{"formula": "SrCuS2", "sg": "Cmcm, No. 63", "xc": "MACE-MPA-0 (machine-learned potential)", "volume [Å³/atom]": 23.4}
{"formula": "In6AlSb3As4", "sg": "R3m, No. 160", "xc": "mBEEF", "volume [Å³/atom]": 24.3}
{"formula": "PbZn3Te4", "sg": "I-42m, No. 121", "xc": "vdW-DF3-opt1", "volume [Å³/atom]": 31.8}
{"formula": "Nb3V5Pt", "sg": "Imm2", "xc": "PBEsol", "volume [Å³/atom]": 14.7}
{"formula": "AlHBrI", "sg": "P-3m1, No. 164", "xc": "rev-vdW-DF2", "volume [Å³/atom]": 20.1}
{"formula": "Ta2Si", "sg": "I4/mmm, No. 139", "xc": "PET-OMat-S (machine-learned potential)", "volume [Å³/atom]": 16.6}
{"formula": "RbLiWO4", "sg": "P31c, No. 159", "xc": "vdW-DF-cx", "volume [Å³/atom]": 18.4}
{"formula": "Zn2BeCd3Se6", "sg": "P3m1, No. 156", "xc": "HSE06", "volume [Å³/atom]": 24.9}
{"formula": "VFe5S8", "sg": "Pm", "case": "-1.6% biaxial strain in the (001) plane", "xc": "CHGNet 0.3.0 (machine-learned potential)", "volume [Å³/atom]": 15.9}
{"formula": "Co2NiIn2", "sg": "R3m, No. 160", "xc": "r2SCAN", "volume [Å³/atom]": 14.9}
{"formula": "Fe4Pt3Ag2", "sg": "C2/m", "xc": "EAM (force field)", "volume [Å³/atom]": 13.5}
{"formula": "C20H16Br2", "sg": "P-1, No. 2", "case": "under an applied pressure of 1.5 GPa", "xc": "r²SCAN+D3(BJ)", "volume [Å³/atom]": 9.3, "lab value": "C20H16Br2 (P-1) at ambient pressure: volume = 10.60 Å³/atom (133 K, diffraction)"}
{"formula": "TaTiW4", "sg": "C2/m", "case": "-1.6% uniaxial strain along [010]", "xc": "r2SCAN", "volume [Å³/atom]": 16.2}
{"formula": "U4B3C5", "sg": "Pmm2, No. 25", "case": "+3.6% uniaxial strain parallel to [100]", "xc": "PBEsol", "volume [Å³/atom]": 11.5}
{"formula": "BaZn2As2", "sg": "P-3m1, No. 164", "case": "-1% isotropic strain within the (0001) plane", "xc": "r²SCAN-L", "volume [Å³/atom]": 23.8, "lab value": "unstrained BaZn2As2 (Pnma): volume = 23.19 Å³/atom (diffraction)"}
{"formula": "Ba3Ga2Ge2", "sg": "Immm, No. 71", "xc": "LDA", "volume [Å³/atom]": 28.8}